* Mg1 Na2 Se6 Zr2 (space group C2/m): hybrid DFT (HSE06) calculated band gap 1.7 eV
* Ge1 In3 Pt12 (space group P4/mmm): DFT (r2SCAN) interband ε2 (3 eV) 18, interband ε2 (5 eV) 7.3
* O9 Ra1 Si3 Zr1 (space group P-6c2): DFT (r2SCAN) electrons per atom (filled shells, Zr 4d) 1.7, band centre from the valence band top (filled shells, Zr 4d) -3.24 eV, electrons per atom (filled shells, Si 3p) 0.9, band centre from the valence band top (filled shells, Si 3p) -4.27 eV, electrons per atom (filled shells, O 2p) 5.1, band centre from the valence band top (filled shells, O 2p) -2.48 eV
* Ba1 Ga3 Pd2 (space group Cmcm): DFT (r2SCAN) reflectance (450 nm) 50 %, reflectance (550 nm) 58 %, reflectance (633 nm) 56 %, reflectance (650 nm) 55 %
* Fe1 Ir1 Ru1 (space group Imm2): DFT (r2SCAN) mean Bader basin volume (Fe) 9.8 Å³, mean Bader basin volume (Ru) 13.9 Å³, mean Bader basin volume (Ir) 16.2 Å³
* As1 C2 S3 Sc6 (space group C2/m): DFT (r2SCAN) band centre from the Fermi level (filled shells, As 4p) -3.16 eV, electrons per atom (filled shells, S 3p) 4.8, band centre from the Fermi level (filled shells, S 3p) -4.65 eV
* Al1 La3 Sn2 (space group Pnma): DFT (r2SCAN) nearest neighbours (Al–Sn) 2.76 Å, nearest neighbours (La–Al) 3.21 Å, nearest neighbours (La–Sn) 3.28 Å
* Pd1 S4 Se2 V2 (space group C2/m): r2SCAN+rVV10 mean Bader charge (Pd) 0.22 e, mean Bader charge (V) 1.52 e, mean Bader charge (Se) -0.38 e, mean Bader charge (S) -0.62 e
* NH4CH2O2N (space group Ibam): r2SCAN+rVV10 volume 8 Å³ per atom [experiment: volume 7.86 Å³/atom (diffraction)]
* RaHg5 (space group P6/mmm): DFT (r2SCAN) mean Bader charge (Ra) 1.39 e, mean Bader charge (Hg) -0.28 e
* Cu3 Y7 (space group P6_3mc): DFT (r2SCAN) shear modulus 18.8 GPa, Young's modulus 50.3 GPa, Poisson ratio 0.34, density 5.08 g/cm³, hydrostatic bulk modulus 52.9 GPa, universal anisotropy index 0.45
* Sc3Pt2Ga (space group P4/mmm): DFT (r2SCAN) mean Bader charge (Sc) 1.60 e, mean Bader charge (Pt) -1.81 e, mean Bader charge (Ga) -1.17 e
* Sr6AgZn2 (space group C2/m): DFT (r2SCAN) mean Bader charge (Sr) 0.94 e, mean Bader charge (Ag) -2.02 e, mean Bader charge (Zn) -1.81 e
* Cu1 O6 Po1 Ra2 (space group I4/mmm): DFT (r2SCAN) nearest neighbours (Cu–O) 1.98 Å, nearest neighbours (Po–O) 2.04 Å, nearest neighbours (Ra–O) 2.89 Å
* CsZnScTe3 (space group Cmcm): r2SCAN+rVV10 electrons per atom (filled shells, Cs 5p) 6.0, band centre from the valence band top (filled shells, Cs 5p) -8.85 eV, electrons per atom (filled shells, Zn 3d) 10, band centre from the valence band top (filled shells, Zn 3d) -7.15 eV, electrons per atom (filled shells, Sc 3d) 1.7, band centre from the valence band top (filled shells, Sc 3d) -2.28 eV
* Ag6 Ga1 Zn6 (space group P6/mmm): DFT (r2SCAN) plasma frequency 5.60 eV, rms Fermi velocity 8.74 ×10⁵ m/s, resistivity times mean free path 15.2 ×10⁻¹⁶ Ω m², lowest plasma frequency 5.46 eV, highest plasma frequency 5.88 eV, resistivity times mean free path along best axis 15.1 ×10⁻¹⁶ Ω m²